{"formula": "BaZrO₃", "sg": "P6₃/mmc, no. 194", "xc": "DFT-PBEsol", "calculated direct gap E_g,dir [eV]": 3.143, "experimental value": "BaZrO3 (cubic perovskite, Pm-3m): smallest direct gap = 4.86 eV (UV-visible transmittance)"}
{"formula": "LaTaO4", "sg": "Cmc21", "xc": "HSE06@PBE", "calculated direct gap E_g,dir [eV]": 5.344}
{"formula": "InAl₂P₃", "sg": "P3m1, no. 156", "case": "on the lattice of InAl2As3", "xc": "PBE+D3", "calculated direct gap E_g,dir [eV]": 1.383}
{"formula": "orthorhombic tridymite (SiO₂)", "sg": "C222₁, no. 20", "xc": "HSE06@PBE", "calculated direct gap E_g,dir [eV]": 7.428, "experimental value": "SiO2 (P42/mnm): optical gap = 8.75 eV (single crystal, 290 K, optical absorption threshold)"}
{"formula": "InTe", "sg": "P6₃/mmc, no. 194", "case": "on the lattice of InSe", "xc": "r2SCAN+D3(BJ)", "calculated direct gap E_g,dir [eV]": 1.610, "experimental value": "unstrained InTe (I4/mcm): band gap = 0.22 eV (polycrystal, optical absorption)"}
{"formula": "PbBrI", "sg": "R3m, no. 160", "case": "+1.2% biaxial strain in the (0001) plane", "xc": "HSE06@PBE", "calculated direct gap E_g,dir [eV]": 3.089}
{"formula": "Al8P3As5", "sg": "R3m", "case": "-1% biaxial strain in the (0001) plane", "xc": "DFT-PBEsol", "calculated direct gap E_g,dir [eV]": 2.035}
{"formula": "YSi₂TaO₈", "sg": "I-4m2, no. 119", "xc": "HSE06@PBE", "calculated direct gap E_g,dir [eV]": 5.711}
{"formula": "MgZn₃O₄", "sg": "Pm, no. 6", "xc": "HSE06@PBE", "calculated direct gap E_g,dir [eV]": 3.104, "experimental value": "Mg0.25Zn0.75O (alloy, wurtzite, P63mc): band gap = 3.8 eV (film, 300 K, optical absorption)"}
{"formula": "HfTiSi₂O₈", "sg": "I-4m2, no. 119", "case": "on the lattice of HfZrSi2O8", "xc": "hybrid DFT (HSE06)", "calculated direct gap E_g,dir [eV]": 3.949}
{"formula": "InGaAl2N4", "sg": "Cm", "case": "+2.4% uniaxial strain along [010]", "xc": "HSE06@PBE", "calculated direct gap E_g,dir [eV]": 3.045}
{"formula": "wurtzite GaAs", "xc": "GW (G0W0 from PBE)", "calculated direct gap E_g,dir [eV]": 0.840, "experimental value": "GaAs (cubic, F-43m): band gap = 1.4 eV (298 K)"}
{"formula": "SrSnO₂", "sg": "P2₁/m, no. 11", "xc": "SCAN", "calculated direct gap E_g,dir [eV]": 2.185}
{"formula": "GeSb₂Se₄", "sg": "R3m, no. 160", "xc": "hybrid DFT (HSE06)", "calculated direct gap E_g,dir [eV]": 0.349}
{"formula": "SnGe₂Te₃", "sg": "Immm, no. 71", "xc": "HSE06@PBE", "calculated direct gap E_g,dir [eV]": 0.347}
{"formula": "SnSi₄Ge₅", "sg": "I-4m2, no. 119", "case": "+3% biaxial strain in the (001) plane, other dimensions held", "xc": "GFN1-xTB (tight binding)", "calculated direct gap E_g,dir [eV]": 0.286}
{"formula": "InGa₂AlAs₄", "sg": "P-4m2, no. 115", "case": "-3.6% uniaxial strain along [100], other dimensions held", "xc": "HSE06@PBE", "calculated direct gap E_g,dir [eV]": 1.172}
{"formula": "c-ZrO₂", "xc": "PW91", "calculated direct gap E_g,dir [eV]": 3.826, "experimental value": "ZrO2 (monoclinic, P21/c): smallest direct gap = 5.3 eV (electron energy loss spectroscopy)"}
{"formula": "cubic SrTiO₃", "sg": "Pm-3m, no. 221", "case": "+2% biaxial strain in the (111) plane", "xc": "hybrid DFT (HSE06)", "calculated direct gap E_g,dir [eV]": 3.301, "experimental value": "unstrained SrTiO3 (perovskite, Pm-3m): smallest direct gap = 3.75 eV (ellipsometry)"}
{"formula": "HfSiO4", "sg": "Fmmm", "case": "+2.4% biaxial strain in the (100) plane", "xc": "HSE06@PBE", "calculated direct gap E_g,dir [eV]": 5.587}
{"formula": "Ba₂TiSnO₆", "sg": "Pmm2, no. 25", "case": "-1.5% biaxial strain in the (001) plane", "xc": "r2SCANh", "calculated direct gap E_g,dir [eV]": 3.937}
{"formula": "ZrSi₂O₆", "sg": "C222, no. 21", "case": "+1.5% biaxial strain in the (001) plane", "xc": "PBE0@PBE", "calculated direct gap E_g,dir [eV]": 7.708}
{"formula": "Al6N5P", "sg": "Cm", "case": "-1% biaxial strain in the (001) plane", "xc": "DFT-PBE", "calculated direct gap E_g,dir [eV]": 0.598}
{"formula": "zinc-blende SiGe", "case": "-1.2% biaxial strain in the (110) plane", "xc": "hybrid DFT (HSE06)", "calculated direct gap E_g,dir [eV]": 2.291}
{"formula": "MgZnO₂", "sg": "P3m1, no. 156", "case": "at 10 GPa", "xc": "GW (G0W0 from PBE)", "calculated direct gap E_g,dir [eV]": 3.684, "experimental value": "MgZnO2 (alloy, P63mc): band gap = 4.5 eV (film)"}
{"formula": "Rb₃ZnCl₅", "sg": "I4/mcm, no. 140", "xc": "HSE06@PBE", "calculated direct gap E_g,dir [eV]": 5.780}
{"formula": "InAlN₂", "sg": "P3m1, no. 156", "case": "+1.5% uniaxial strain along [0001]", "xc": "DFT (LDA)", "calculated direct gap E_g,dir [eV]": 0.603, "experimental value": "Al0.5In0.5N (alloy, wurtzite, P63mc): optical gap = 2.56 eV (film, sputtered on sapphire, degenerate n-type 10^20-10^21 cm-3, Burstein-Moss shifted)"}
{"formula": "Te₆O₁₁Br₂", "sg": "Cmcm, no. 63", "case": "+4.5% shear strain between [001] and [010]", "xc": "HSE06@PBE", "calculated direct gap E_g,dir [eV]": 3.635}
{"formula": "LiC", "sg": "Immm", "case": "+3% biaxial strain in the (001) plane", "xc": "DFT-PBEsol", "calculated direct gap E_g,dir [eV]": 3.698}
{"formula": "CuAu-ordered AlGaN₂", "xc": "PBE0@PBE", "calculated direct gap E_g,dir [eV]": 4.818}
{"formula": "Ca3ZnF8", "sg": "Cmmm", "xc": "GW (G0W0 from PBE)", "calculated direct gap E_g,dir [eV]": 8.422}
{"formula": "beta-GaSe", "sg": "P6₃/mmc, no. 194", "case": "started as P63/mmc", "xc": "DFT (LDA)", "calculated direct gap E_g,dir [eV]": 0.619, "experimental value": "smallest direct gap = 1.97 eV (powder, diffuse reflectance)"}